Computed values

[DFT (r2SCAN)] CaNiIn2 in Cmcm: formation energy = -0.4 eV/atom
[r2SCAN+rVV10] Ca2Ti2SnO8 in C2/m: formation energy = -3.1 eV/atom
[DFT (r2SCAN)] BaPt4Sn6P6 in R-3: formation energy = -0.6 eV/atom
[DFT (r2SCAN)] Fe7Ge3S13 in Cc: formation energy = -0.4 eV/atom
[HSEsol] GaGe3PS6 in R3m: formation energy = -0.4 eV/atom
[DFT (r2SCAN)] 2H-BaNiO3 in P6_3/mmc: formation energy = -2.0 eV/atom
[r2SCAN+rVV10] BaPrCuS3 in Cmcm: formation energy = -2.0 eV/atom
[DFT (r2SCAN)] ThRu4As10P2 in Pmmm: formation energy = -0.6 eV/atom
[DFT (r2SCAN)] wurtzite-stannite Cu2HgSiSe4: formation energy = -0.4 eV/atom
[r2SCAN+rVV10] BaCu2Sb4 in Fddd: formation energy = -0.3 eV/atom
[r2SCAN+U] NaAg3Bi2Ni4V6O24 in C2/c: formation energy = -1.8 eV/atom
[DFT (r2SCAN)] BeP2 in P21/c: formation energy = -0.4 eV/atom
[DFT (r2SCAN)] Mg2BeN2 in R-3m: formation energy = -1.0 eV/atom
[DFT (r2SCAN)] rock-salt YP: formation energy = -1.9 eV/atom [lab value: formation enthalpy = -73.7 kcal/mol (NaCl type)]
[vdW-DF-cx] 3R-MoSeS: formation energy = -0.8 eV/atom
[DFT (r2SCAN)] Y7Cu2P3S5 in P3m1: formation energy = -1.9 eV/atom
[hybrid DFT (HSE06)] KCuSc2Te4 in Cmcm: formation energy = -1.2 eV/atom
[r2SCAN+U] Mn3Fe5O12 in R-3: formation energy = -1.8 eV/atom
[DFT (r2SCAN)] Cs6TlGaSb4 in Cm: formation energy = -0.5 eV/atom
[DFT (r2SCAN)] HfZn in Pm-3m: formation energy = -0.2 eV/atom
[DFT (r2SCAN)] AlN in Pbam: formation energy = -1.6 eV/atom [lab value: AlN (hexagonal, P63mc): formation enthalpy = -318.6 kJ/mol]
[DFT (r2SCAN)] BeGaNS in R3m: formation energy = -0.9 eV/atom
[DFT (r2SCAN)] ZrTaMn2Ni4Sb4 in I-4: formation energy = -0.4 eV/atom
[r2SCAN+U+rVV10] V3(O2)F13 in P21/m: formation energy = -2.5 eV/atom
[DFT (r2SCAN)] TiSnO3 in R3m: formation energy = -2.4 eV/atom
[DFT (r2SCAN)] Sc3Co4Ag in Im-3m: formation energy = -0.1 eV/atom
[DFT (r2SCAN)] YbNi3 in R-3m: formation energy = -0.3 eV/atom [lab value: formation enthalpy = -104 kJ/mol]
[r2SCAN+rVV10] OsMo2Te4 in P-1: formation energy = -0.3 eV/atom
[DFT (r2SCAN)] 2H Cu3Al martensite: formation energy = -0.2 eV/atom [lab value: Cu3Al (phase not stated): formation enthalpy = -16.8 kcal/mol (298 K)]
[DFT (r2SCAN)] Si2Se3 in C2: formation energy = -0.4 eV/atom
[rev-vdW-DF2] ordered Hf0.5Ti0.5S3 in P-1: formation energy = -1.2 eV/atom
[hybrid DFT (HSE06)] La2ScGa5O12 in C2: formation energy = -2.6 eV/atom